Computed values

As measured, Sr2CaMoO6 (P21/c) has a band gap of 2.7 eV (powder, diffuse reflectance). Within HSE06 hybrid DFT, cubic Sr2CaMoO6 [Fm-3m] is found to have a calculated VBM–CBM gap of 3.42 eV. Within HSE06@PBE, orthorhombic Cs2AgTaS4 [Fddd] is found to have a calculated VBM–CBM gap of 3.67 eV. Within r2SCAN meta-GGA, triclinic Sc8InGaAl2N12 [P-1] (biaxial ε_∥ = -1.5%, (001) plane) is found to have a calculated VBM–CBM gap of 1.17 eV. Within DFT (PBEsol), a sheet of TaSnSe4 (+2% biaxial strain in its plane) is found to have a calculated VBM–CBM gap of 0.00 eV. monoclinic ZrTi3Si3Ge [Pm] (-2.25% biaxial strain in (001), no Poisson relaxation) was studied in DFT (PBE), where its calculated VBM–CBM gap equals 0.00 eV. Within DFT (PBE), In2CO [P4/mmm] (-2% biaxial strain in the (001) plane) is found to have a calculated VBM–CBM gap of 0.00 eV. hexagonal In2SeS [P-6m2] was studied in PBE0@PBE, where its calculated VBM–CBM gap equals 1.85 eV. rhombohedral Hg2BiCl [R3m] (at a pressure of 0.5 GPa) was studied in PBE+D4, where its calculated VBM–CBM gap equals 0.00 eV.